{"compound": "CeRu2Si2", "space_group": "I4/mmm", "method": "PBEsol", "lattice constant a [Å]": 4.154, "lattice constant c [Å]": 9.593, "density [g/cm³]": 7.993, "mean distance to the nearest neighbour [Å]": 2.530, "shortest distance from Ru to its first shell of neighbours [Å]": 2.369, "longest distance from Ru to its first shell of neighbours [Å]": 2.369, "measured": "a = 4.19, c = 9.78 Å"}
{"compound": "hexagonal Laves phase HfFe2", "system": "+0.75% uniaxial strain parallel to [0001]", "method": "PBE", "lattice constant a [Å]": 4.929, "lattice constant c [Å]": 8.081, "density [g/cm³]": 11.33, "mean distance to the nearest neighbour [Å]": 2.597, "shortest distance from Fe to its first shell of neighbours [Å]": 2.441, "longest distance from Fe to its first shell of neighbours [Å]": 2.488, "measured": "unstrained HfFe2 (MgZn2 type (C14), P63/mmc): a = 4.978, c = 8.137 Å"}
{"compound": "CoMnP", "space_group": "P-62m", "system": "+1.5% uniaxial strain parallel to [1-100]", "method": "PBEsol", "lattice constant a [Å]": 5.828, "lattice constant c [Å]": 3.372, "density [g/cm³]": 7.345, "mean distance to the nearest neighbour [Å]": 2.248, "shortest distance from Co to its first shell of neighbours [Å]": 2.181, "longest distance from Co to its first shell of neighbours [Å]": 2.250}
{"compound": "NaSbTe2", "space_group": "R-3m", "system": "+2.4% uniaxial strain along [0001]", "method": "PBEsol", "lattice constant a [Å]": 4.332, "lattice constant c [Å]": 23.07, "density [g/cm³]": 5.313, "mean distance to the nearest neighbour [Å]": 3.108, "shortest distance from Sb to its first shell of neighbours [Å]": 3.060, "longest distance from Sb to its first shell of neighbours [Å]": 3.060, "measured": "unstrained NaSbTe2 (cubic, Fm-3m): density = 5.24 g/cm³ (calculated from lattice parameters; quenched, metastable)"}
{"compound": "α-PtO2", "space_group": "P63mc", "system": "-1% uniaxial strain parallel to [1-100]", "method": "PBE+D3(BJ)", "lattice constant a [Å]": 3.123, "lattice constant c [Å]": 8.477, "density [g/cm³]": 10.46, "mean distance to the nearest neighbour [Å]": 2.039, "shortest distance from Pt to its first shell of neighbours [Å]": 2.039, "longest distance from Pt to its first shell of neighbours [Å]": 2.045, "measured": "unstrained PtO2 (P63mc): a = 3.1, c = 8.32 Å (powder); unstrained PtO2 (phase not stated): density = 10.2 g/cm³ (298 K)"}
{"compound": "Hf3ZrS5Se3", "space_group": "Pm", "system": "+1.5% uniaxial strain parallel to [100]", "method": "PBE+D3(BJ)", "lattice constant a [Å]": 6.411, "lattice constant b [Å]": 3.642, "lattice constant c [Å]": 11.73, "density [g/cm³]": 6.208, "mean distance to the nearest neighbour [Å]": 2.572, "shortest distance from Zr to its first shell of neighbours [Å]": 2.550}
{"compound": "hcp Cd", "method": "PBEsol", "remark": "doubtful: the k-mesh, or the interpolation on it, may be too coarse", "lattice constant a [Å]": 2.955, "lattice constant c [Å]": 5.461, "density [g/cm³]": 9.038, "mean distance to the nearest neighbour [Å]": 2.955, "measured": "a = 2.979, c = 5.617 Å (hcp, 298 K), density = 8.65 g/cm³ (distorted hexagonal)"}
{"compound": "Mg2GeO4", "space_group": "P-3m1", "system": "+0.8% uniaxial strain parallel to [11-20]", "method": "r²SCAN", "lattice constant a [Å]": 5.980, "lattice constant c [Å]": 4.936, "density [g/cm³]": 4.002, "mean distance to the nearest neighbour [Å]": 1.849, "shortest distance from O to its first shell of neighbours [Å]": 1.736, "longest distance from O to its first shell of neighbours [Å]": 1.783, "measured": "unstrained Mg2GeO4 (olivine, Pnma): density = 4.018 g/cm³ (298 K)"}
{"compound": "MnCoAsCl", "space_group": "P3m1", "system": "under an applied pressure of 4 GPa", "method": "PBEsol", "lattice constant a [Å]": 3.299, "lattice constant c [Å]": 5.946, "density [g/cm³]": 6.646, "mean distance to the nearest neighbour [Å]": 2.356}
{"compound": "ordered W0.5Mo0.5N", "space_group": "Pmm2", "system": "+1% uniaxial strain parallel to [100]", "method": "r²SCAN", "lattice constant a [Å]": 2.888, "lattice constant b [Å]": 2.865, "lattice constant c [Å]": 4.955, "density [g/cm³]": 12.47, "mean distance to the nearest neighbour [Å]": 2.172, "shortest distance from N to its first shell of neighbours [Å]": 2.150}
{"compound": "WS2", "space_group": "P63/mmc", "system": "+1.5% uniaxial strain parallel to [1-100]", "method": "PBE+D3(BJ)", "lattice constant a [Å]": 3.187, "lattice constant c [Å]": 12.11, "density [g/cm³]": 7.803, "mean distance to the nearest neighbour [Å]": 2.407, "shortest distance from W to its first shell of neighbours [Å]": 2.407, "longest distance from W to its first shell of neighbours [Å]": 2.419, "measured": "unstrained WS2 (P63/mmc): a = 3.158, c = 12.34 Å (single crystal, X-ray diffraction); unstrained WS2 (tungstenite, hexagonal, P63/mmc): density = 7.5 g/cm³ (283 K)"}
{"compound": "cubic PbZrO3", "system": "under an applied pressure of 8 GPa", "method": "PBEsol", "lattice constant a [Å]": 4.084, "density [g/cm³]": 8.444, "mean distance to the nearest neighbour [Å]": 2.211, "shortest distance from Zr to its first shell of neighbours [Å]": 2.042, "longest distance from Zr to its first shell of neighbours [Å]": 2.042, "change in volume [%]": -4.196, "measured": "PbZrO3 (cubic perovskite, Pm-3m) at ambient pressure: density = 7.9826 g/cm³ (520 K, X-ray density from lattice constant); PbZrO3 (cubic perovskite, paraelectric, Pm-3m) at ambient pressure: a = 4.16 Å (523 K)"}
{"compound": "ordered Sn0.3Si0.2Ge0.5", "space_group": "R3m", "method": "PBE", "lattice constant a [Å]": 4.219, "lattice constant c [Å]": 51.93, "density [g/cm³]": 4.825, "mean distance to the nearest neighbour [Å]": 2.542, "shortest distance from Si to its first shell of neighbours [Å]": 2.439, "longest distance from Si to its first shell of neighbours [Å]": 2.635}
{"compound": "BiSbSeTe2", "space_group": "R3m", "system": "under an applied pressure of 1.5 GPa", "method": "PBE+D3(BJ)", "lattice constant a [Å]": 4.207, "lattice constant c [Å]": 29.03, "density [g/cm³]": 7.445, "mean distance to the nearest neighbour [Å]": 3.000, "shortest distance from Sb to its first shell of neighbours [Å]": 2.977, "longest distance from Sb to its first shell of neighbours [Å]": 2.985}
{"compound": "CdCuO2", "space_group": "P3m1", "system": "+1.6% uniaxial strain along [0001]", "method": "PBEsol", "lattice constant a [Å]": 3.317, "lattice constant c [Å]": 11.36, "density [g/cm³]": 6.378, "mean distance to the nearest neighbour [Å]": 2.023, "shortest distance from O to its first shell of neighbours [Å]": 1.910, "longest distance from O to its first shell of neighbours [Å]": 2.204}
{"compound": "Na2CoNiO4", "space_group": "P-3m1", "system": "-0.8% biaxial strain parallel to (0001)", "method": "PBEsol", "lattice constant a [Å]": 2.891, "lattice constant c [Å]": 10.44, "density [g/cm³]": 5.001, "mean distance to the nearest neighbour [Å]": 2.035, "shortest distance from O to its first shell of neighbours [Å]": 1.925, "longest distance from O to its first shell of neighbours [Å]": 1.949}